Simulation summary

Crystal; Symmetry; Case; Functional; Remark; Result; lab value
ScTlSe₂; R-3m; -; PBEsol; -; minimum optical phonon frequency ω_min at the Γ point (imaginary modes negative) 48.37 1/cm; -
ScPbAsI₂; P-6m2; -; rVV10; -; formation energy -0.63 eV/atom; -
Pd2NiGe2Si; P-4m2; -3.6% biaxial strain in the (001) plane, other dimensions held; PBE; -; D(E) averaged from about 0.2 eV below to about 0.2 eV above EF 0.277 states/eV per atom; -
SnGe₂Si₅; P3m1; pressurized to 2 GPa; r2SCAN; -; volume change -2.362 %; -
MnFePtCo; P4mm; -1.5% uniaxial strain along [001]; CHGNet 0.3.0 (machine-learned potential); -; "strain-induced change in total energy 0.459 meV per atom; longitudinal stress in uniaxial tension (+) or compression (−) -0.825 GPa"; -
CdI₂; -; atomically thin sheet, both in-plane lattice constants changed by +2%; LDA; -; E_vac − E_VBM 6.57 eV; -
B2 NiAl; Pm-3m; -2% strain applied along the [111] axis; PW91; -; "D(E) averaged from about 0.2 eV below to about 0.2 eV above EF 0.416 states/eV per atom; average Fermi velocity 7.049 10⁵ m/s; strain-induced change in total energy 4.614 meV per atom; longitudinal stress in uniaxial tension (+) or compression (−) -6.193 GPa"; -
PdNiIn₂Sn₄; P-3m1; -; r2SCAN; -; D(E) averaged from about 0.2 eV below to about 0.2 eV above EF 0.391 states/eV per atom; -
Mn₂SbBr; P3m1; -; TPSS; -; "total density of states (TDOS) at EF 0.548 states/eV per atom; average Fermi velocity 1.438 10⁵ m/s; largest local magnetic moment (spin contribution) 3.587 μB"; -
PbMg₃S₄; R3m; pressurized to 3 GPa; PET-MAD-S 1.6+D3(BJ) (machine-learned potential); -; cell volume per atom 23.6 Å^3/atom; -
In2AlN2As; Pm; -; PET-OMat-S (machine-learned potential); -; formation energy -0.12 eV/atom; -
BaB6; Pm-3m; -3.6% biaxial strain in the (110) plane; PBEsol; -; minimum optical phonon frequency ω_min at the Γ point (imaginary modes negative) 177.8 1/cm; -
NiFe; P4mm; -1.5% biaxial strain in the (001) plane, other dimensions held; PBE; -; magnetization M 1.56 Bohr magnetons per atom; unstrained Fe0.5Ni0.5 (alloy, Fm-3m): saturation moment per atom = 1.56 μB (single crystal, 300 K, disordered, volume magnetization)
GeSb₂Te₄; -; atomically thin sheet; HSE03; -; calculated bandgap energy 0.50 eV; -
Mn2Cu3Ni3; P4mm; -; PBEsol; -; cell volume per atom 11.3 Å^3/atom; -
LiBa₃Ru₂O₉; P6₃/mmc; -; HSE06; not the ground state; largest local magnetic moment (spin contribution) 1.292 μB; -
fluorite-type SrCl2; Fm-3m; -; PBE0@PBE; -; calculated direct band gap 7.625 eV; band gap = 7.5 eV
NbB2; P6/mmm; on the lattice of ZrB2; PET-OMAD-S (machine-learned potential); -; minimum optical phonon frequency ω_min at the Γ point (imaginary modes negative) 332.4 1/cm; -
Nb₇Co₆ mu phase; -; -; MS2; -; D(E) averaged from about 0.4 eV below to about 0.4 eV above EF 0.953 states/eV per atom; -
PtNi₃Ge₂Si₂; Pm; -1.5% (001) biaxial strain; PET-OMat-S (machine-learned potential); -; cell volume per atom 13.5 Å^3/atom; -
Pb₂ZnSe₃; P-3m1; -; PET-MAD-S 1.6 (machine-learned potential); without LO-TO splitting; ω_max(Γ) 168 1/cm; -
hcp Hf; P6₃/mmc; -; PBEsol; -; "density 13.77 g cm⁻³; ⟨dNN⟩ 3.089 Å; a-axis lattice constant 3.157 Å; lattice constant c 4.989 Å; mean distance between the hafnium site and the 12 closest atoms 3.123 Å"; density = 13.3 g/cm³ (α), a = 3.2, c = 5.08 Å (hcp, 298 K)
HfPtSi; F-43m; -; HSE06@PBE; -; calculated bandgap energy 1.50 eV; -
CdZn₂O₃; I-4m2; -; HSE06@PBE; -; calculated bandgap energy 1.71 eV; -
TiNbCr2C2; P4mm; on the lattice of TiWCr2C2; PBEsol; -; calculated bandgap energy 0.00 eV; -
GeC; Pm; uniaxial [100] strain of +2%, laterally clamped; optB88-vdW; -; D(E) averaged from about 0.4 eV below to about 0.4 eV above EF 0.227 states/eV per atom; -
Ge₂Si; I4/mmm; -; GFN1-xTB (tight binding); doubtful: it relaxed to a cell whose proportions differ from the given one's by over 8%; cell volume per atom 21.1 Å^3/atom; -
GdYV₂O₈; I-4m2; -; PBE+U; -; formation energy -3.19 eV/atom; -
RbO₄Cl; Cmcm; -; MACE-MPA-0 (machine-learned potential); -; formation energy -0.83 eV/atom; RbO4Cl (Pnma): formation enthalpy = -0.75071 eV/atom (298 K)
HfS₂; -; atomically thin sheet, +1.5% in-plane uniaxial strain perpendicular to the shortest lattice vector; PBE; -; minimum optical phonon frequency ω_min at the Γ point (imaginary modes negative) 139.6 1/cm; -
Sr₂CdGaBi₄; I-4m2; -; PET-OMAD-S (machine-learned potential); -; formation energy -0.47 eV/atom; -
zinc-blende InAs; F-43m; -; r²SCAN+D4; -; cell volume per atom 28.2 Å^3/atom; volume = 27.79 Å³/atom (diffraction)